Ta2Zn [Fmmm], +2% uniaxial strain along [010], other dimensions held by DFT-PBEsol => reflectance at 589 nm 54.05 %, RI at 589 nm 3.111, k at 589 nm 3.190, RI at 193 nm 1.463, k at 193 nm 2.552
C6H4BrNO3 [P21/c], pressurized to 3 GPa by MACE-MPA-0+D3(BJ) (machine-learned potential) => volume per atom 10.9 A^3/atom; vs observed: C6H4BrNO3 (P21/c) at ambient pressure: volume 12.58 Å³/atom (293 K, diffraction)
As4Se2S3 [C2/c], -1.2% uniaxial strain along [100] by r2SCAN+rVV10 => computed minimum direct band gap 1.004 eV
Co5Pt2 [C2/m] by PET-OMat-S (machine-learned potential) (remark: without LO-TO splitting) => highest phonon wavenumber at q = 0 (without LO–TO splitting) 229 cm⁻¹
Ta4Nb5 [P-3m1] by HSE12s => density of states within about 0.2 eV of the Fermi energy 1.158 states/eV per atom
ScPd6Te [P4/mmm] by DFT-PBEsol => formation energy per atom -0.55 eV per atom
BaVCl6 [R-3], spins up-up-down by DFT-HSE06 => magnetic moment 0.04 μB per atom
CaCu3InS4 [Ama2] by DFT-PBEsol => formation energy per atom -0.71 eV per atom
CaAg2Si2 [I4/mmm] by DFT-HSE06 => volume per atom 19.2 A^3/atom
Rb3NiO2 [P42/mnm], spins ferromagnetic by DFT-PBEsol => density of states within about 0.4 eV of the Fermi energy 0.469 states/eV per atom, spin polarisation near the Fermi level -98.28 %, maximum local spin moment 0.778 μ_B
MgCo2BiO6 [R3], pressurized to 8 GPa by DFT-r2SCAN => volume per atom 9.7 A^3/atom
Nb2Si3C5 [I-4m2] by DFT-r2SCAN => formation energy per atom -0.09 eV per atom
CaAu4Bi4 [I4/m] by DFT-HSE06 => density of states within about 0.2 eV of the Fermi energy 0.288 states/eV per atom
calcium hexafluorotitanate [R-3] by DFT (LDA) (remark: doubtful: it relaxed to a cell whose proportions differ from the given one's by over 8%) => volume per atom 13.6 A^3/atom; vs observed: CaTiF6 (R-3m): volume 16.99 Å³/atom (diffraction)
Nb2TaMo6 [C2/m] by DFT-HSE06 => computed energy band gap 0.00 eV
Ba4SnBr10 [I4/m] by GLLB-SC => hole eff. mass (directional harmonic avg.) 2.111 m₀
HfZr3Pb2As2 [P-3m1], P-3m1 ordered phase, 17% dissimilar pairs by r2SCAN+rVV10+SOC (remark: doubtful: it includes the strain energy of another functional's geometry) => formation energy per atom -0.79 eV per atom
W6PtAl [P4/mmm], keeping the W6PtNi lattice by mTASK => density of states within about 0.2 eV of the Fermi energy 0.497 states/eV per atom
Y2HfZrZn12 [P-6m2] by DFT-PBEsol => formation energy per atom -0.28 eV per atom
Ru3GaGe2 [P-6m2] by PET-OMAD-S (machine-learned potential) => energy measured from that of the P6/mmm ordering with an unlike-pair fraction of 60% 72.46 meV per atom
BaCaMn4As4 [Pm] by WC => magnetic moment 0.01 μB per atom
2H-CuGaO2 [P63/mmc], -1% uniaxial strain along [0001] by PBEsol+D3(BJ) => conduction-band effective mass 0.48 m₀
ZrSi4C5 [P3m1] by GFN1-xTB (tight binding) (remark: without LO-TO splitting) => highest phonon wavenumber at q = 0 (without LO–TO splitting) 830 cm⁻¹
CoPd3Pt3 [R3m] by SevenNet-0 (machine-learned potential) => GH 57.19 GPa, Young's modulus (Voigt–Reuss–Hill average) 155.1 GPa, c11 309.5 GPa, c12 153.7 GPa, c13 107.4 GPa, c33 271.3 GPa
Cs2Zn2SbP [P-6m2] by SevenNet-0 (machine-learned potential) => formation energy per atom -0.37 eV per atom
TaAs [I41md] by PET-OMat-S (machine-learned potential) (remark: without LO-TO splitting) => highest phonon wavenumber at q = 0 (without LO–TO splitting) 254 cm⁻¹; vs observed: highest zone-centre phonon 261 cm⁻¹ (at room temperature, by polarised Raman scattering, on a single crystal)
Y3ScAl4O12 [Pm] by HSE06+BSE => EB of the lowest-lying direct exciton 1.111 eV, energy of the first bright exciton 5.997 eV, n_BSE(589 nm) 1.967
TaAg3 [Fm-3m] by DFT-HSE06 => density of states within about 0.2 eV of the Fermi energy 0.331 states/eV per atom, average Fermi velocity 5.394 10⁵ m/s, GH 36.14 GPa, Young's modulus (Voigt–Reuss–Hill average) 100.1 GPa, c11 246.3 GPa, c12 46.99 GPa
Sn4SbAs2 [Ama2] by PET-OMat-S (machine-learned potential) => GH 5.42 GPa, Young's modulus (Voigt–Reuss–Hill average) 15.32 GPa, maximum phonon frequency at Γ (simulation cell) 186.3 cm⁻¹, energy relative to the ordered I-42m structure 19.33 meV per atom, Poisson's ratio (Hill) 0.413, polycrystalline longitudinal elastic wave velocity vl 2.561 km s⁻¹
Ga2Al3P5 [Cm], +0.75% uniaxial strain along [100] by DFT-HSE06 => strong optical absorption onset E_onset at 10 μm⁻¹ 3.813 eV, reflectance at 589 nm 25.04 %, RI at 589 nm 3.003, k at 589 nm 0.000, RI at 193 nm 2.260, k at 193 nm 3.097
AuCuZn2 [Pmmn], -1.6% biaxial strain in the (001) plane by HSEsol => volume per atom 13.8 A^3/atom; vs observed: unstrained AuCuZn2 (Fm-3m): volume 14.26 Å³/atom (diffraction)
TaSi7C3Ge5 [R3m] by GFN1-xTB (tight binding) => density of states within about 0.4 eV of the Fermi energy 0.340 states/eV per atom